Computed values

- MgZn5S6 [P3m1, No. 156]: MACE-MPA-0 (machine-learned potential) formation enthalpy -0.9 eV atom⁻¹
- PICl6 [P-421m], at 4 GPa: HSE06+D3 a 8.708 angstrom, c-axis length 5.366 angstrom, crystallographic density D_x 3.025 g/cm3, average nearest-neighbor distance ⟨d_NN⟩ 2.146 angstrom, minimum distance from I to its nearest neighbors 2.505 angstrom, longest I bond length in the first coordination shell 2.505 angstrom; vs lab value: PICl6 (tetragonal, P-421m) at ambient pressure: a = 9.26, c = 5.68 Å (single crystal, X-ray diffraction), density 2.53 g/cm³ (single crystal, X-ray density from lattice constants, X-ray diffraction)
- Sc2Te2ClBr [Cm, No. 8]: r²SCAN+D3(BJ) hole effective mass (harmonic mean over directions) 0.721 m_0
- ZrRhPdAg [Pmmm, No. 47], at the lattice parameters of ZrRhPdCu: PBEsol incompressibility 263 GPa
- CoAg3Cu4 [P2/m, No. 10]: EAM (force field) V/N 14 Å3/atom
- Sr2AgCd [P2_1/m, No. 11]: PBEsol V/N 32 Å3/atom
- Ba2CdSeO6 [Fm-3m, No. 225]: GW (G0W0@r²SCAN) computed smallest valence-to-conduction band gap at the same k-point 1.641 eV, 50th-percentile optical transition energy 10.19 eV
- scheelite-type calcium molybdate: vdW-DF2 V/N 14 Å3/atom; vs lab value: volume 12.99 Å³/atom (298 K, diffraction)
- Sb3AsS3 [R-3m, No. 166], under biaxial strain of +1.5% in the (0001) plane: OFR2 density of states within about 0.4 eV of the Fermi energy 0.097 states/eV per atom
- CrS [P63/mmc], +1.2% biaxial strain in the (0001) plane: r2SCAN density of states within about 0.2 eV of the Fermi energy 0.986 states/eV per atom, ⟨v_F⟩ 2.624 10⁵ m/s, maximum local spin moment 3.270 μ_B, orbital magnetic moment of the most magnetic element -0.020 μ_B, E_strain 2.245 meV/atom, average in-plane normal stress (+ tensile, − compressive) 1.732 GPa; vs lab value: unstrained CrS (monoclinic, C2/c): ordered moment 3.4 μB (for Cr, neutron diffraction)
- Pd2CuGa [P4/mmm, No. 123]: PBEsol lowest optical-branch frequency at the BZ center (negative for an imaginary mode) 115.8 cm^-1
- MgSn5Se6 [C2/m]: r2SCAN computed bandgap 0.3 eV
- Ge2Ga2S5 [P-3m1, No. 164], under biaxial strain of -2.4% in the (0001) plane: N12-SX computed bandgap 0.0 eV
- MgPbMo2O8 [I-4, No. 82]: revTPSS computed smallest valence-to-conduction band gap at the same k-point 2.822 eV
- Mo5Cu2 [C2/m, No. 12]: PET-OMat-S (machine-learned potential) lowest optical-branch frequency at the BZ center (negative for an imaginary mode) -94.66 cm^-1
- PrRhNiSnSb [P4/nmm, No. 129]: PET-OMat-S (machine-learned potential) V/N 21 Å3/atom
- Sr2LuO3F [P4/nmm, No. 129]: r2SCAN computed bandgap 3.3 eV
- sodium cyanamide (Na2CN2) [C2/m, No. 12], under biaxial strain of +1% in the (001) plane: HSE06 (remark: doubtful: the differences between the cells may be largely numerical noise or rounding) computed bandgap 4.2 eV
- Rb2BaIrO4 [I-4m2], on the lattice of K2BaIrO4: HSE06 maximum local spin moment 1.724 μ_B
- barium tungstate (BaWO4) [Cmcm, No. 63]: HSE06 computed smallest valence-to-conduction band gap at the same k-point 3.436 eV
- Ta5VPd2 [P-4m2, No. 115]: r2SCAN density of states within about 0.2 eV of the Fermi energy 0.835 states/eV per atom, electron spin polarization in an energy window around E_F 29.56 %, maximum local spin moment 1.239 μ_B
- Zr6VSb2 [P-62m]: r²SCAN+rVV10 formation enthalpy -0.5 eV atom⁻¹
- Be2Si2P3As [P1, No. 1], 58% unlike-species pairs, P1 ordering: MGGAC hole effective mass (harmonic mean over directions) 0.366 m_0
- Y3In3ZrTe8 [R-3m, No. 166]: PBEsol second-order elastic constant C44 28.71 GPa, Voigt-Reuss-Hill Poisson ratio ν_VRH 0.189, longitudinal acoustic velocity (polycrystalline average) 3.132 km/s, transverse acoustic velocity v_T in polycrystalline form 1.939 km/s, θ_D from the mean sound velocity 199.1 K